formula; symmetry; case; functional; remark; result; experiment
La2AuGe; Fm-3m, cubic; -; SevenNet-l3i5 (machine-learned potential); -; "aggregate compressional wave velocity V_P 3.170 km s⁻¹; shear sound speed (polycrystalline) 1.287 km s⁻¹; θ_D from the mean sound velocity 144.6 K"; -
In3Al3P2Sb4; P3m1, trigonal; -; DFT (PBEsol); -; V/N 28.7 Å^3/atom; -
YLiSTe; R-3m, rhombohedral; -; PET-OMAD-S (machine-learned potential); -; B_0 48 GPa; -
manganese tungstate (MnWO4); P-1, triclinic; at the lattice parameters of CuWO4; hybrid DFT (HSE06); -; lowest ω_opt(Γ) (< 0 if imaginary) 90.41 1/cm; -
BaSrGa4S4Se4; C222, orthorhombic; P = 4 GPa; PET-OMAD-S (machine-learned potential); without LO-TO splitting; highest optical phonon frequency at Γ 382 1/cm; -
BaSrCaFeSe6; F-43m; -; DFT (PBEsol); -; V/N 25.7 Å^3/atom; -
Cu3Sn4; C2/m, monoclinic; -; DFT (r2SCAN); -; "D(E) averaged from about 0.2 eV below to about 0.2 eV above E_F 0.363 states/eV per atom; arithmetic mean of the Voigt and Reuss shear moduli 27.52 GPa; Young's modulus E in the Hill approximation 74.16 GPa; Poisson's ratio ν_H in the Hill approximation 0.347; aggregate compressional wave velocity V_P 3.862 km s⁻¹; shear sound speed (polycrystalline) 1.869 km s⁻¹"; -
HgSb2S4; C2/m, monoclinic; -; TPSS; doubtful: it includes the strain energy of another functional's geometry; formation enthalpy -0.24 eV/atom; -
NaIF2; P63/mmc, hexagonal; -; hybrid DFT (HSE06); -; theoretical direct gap E_g,dir 1.860 eV; -
α-Sn; Fd-3m; -1% biaxial strain in the (110) plane; GFN1-xTB (tight binding); -; V/N 34.1 Å^3/atom; unstrained Sn (Fd-3m): volume = 34.19 Å³/atom (diffraction)
IrCu2Al; F-43m; -; LAK; -; "D(E) averaged from about 0.2 eV below to about 0.2 eV above E_F 0.335 states/eV per atom; Fermi-surface average of v_F 7.573 10⁵ m/s"; -
AgZn3; I4/mmm; -; r2SCAN+SOC; -; V/N 14.8 Å^3/atom; -